Calculations on TlAl(SO4)2 [R-3m] with r2SCAN yield an E_form of -1.81 eV/atom. Calculations on calcium silver tin fluoride (CaAgSnF) [P4/nmm] (treated as non-magnetic) with r2SCAN yield an E_form of -1.69 eV/atom. With r2SCAN, we obtain for sodium iron oxide (Na5FeO4) [Pmmn] an E_form of -1.58 eV/atom. Calculations on barium antimonide (BaSb) [P-6m2] with r2SCAN+rVV10 yield an E_form of -1.20 eV/atom. Calculations on NaMnSi2O6 [C2/c] with r2SCAN yield an E_form of -2.67 eV/atom. With r2SCAN, we obtain for rubidium silver chromium oxide (RbAgCrO4) [P1] an E_form of -1.64 eV/atom. With r2SCAN, we obtain for lanthanum titanium oxide (La2TiO5) [I4mm] an E_form of -3.58 eV/atom. With r2SCAN+U, we obtain for SrCrSi4O10 [P4/ncc] an E_form of -3.05 eV/atom. With PBE, we obtain for barium gold germanide (BaAuGe3) [I4mm] an E_form of -0.47 eV/atom. Calculations on calomel (mercurous chloride) with r2SCAN+D3 yield an E_form of -0.74 eV/atom. As measured, it has a formation enthalpy of -265.37 kJ/mol for Hg2Cl2 (calomel, 298 K). With r2SCAN, we obtain for 2H-zinc sulfide an E_form of -0.98 eV/atom. Measurements on ZnS (F-43m) find a formation enthalpy of -205.98 kJ/mol (298 K, more stable of two crystalline forms). With r2SCAN+rVV10, we obtain for famatinite Cu3SbS4 [I-42m] an E_form of -0.31 eV/atom. Experimentally, it has a formation enthalpy of -248 kJ/mol (powder, 298 K, EMF).